formula; method; isotropic shear modulus [GPa]; E_iso [GPa]; polycrystalline Poisson's ratio ν; elastic stiffness coefficient c11 [GPa]; elastic stiffness coefficient c12 [GPa]; elastic stiffness coefficient c13 [GPa]; observed
C15 Laves phase TaV₂; MS2; 35.1; 99.9; 0.422; 267; 187; 187; "shear modulus 47.8 GPa (10 K, resonant ultrasound spectroscopy), Poisson's ratio 0.375 (300 K, resonant ultrasound spectroscopy); TaV2 (alloy, Im-3m): Young's modulus 143.8 GPa (295 K, resonant ultrasound spectroscopy)"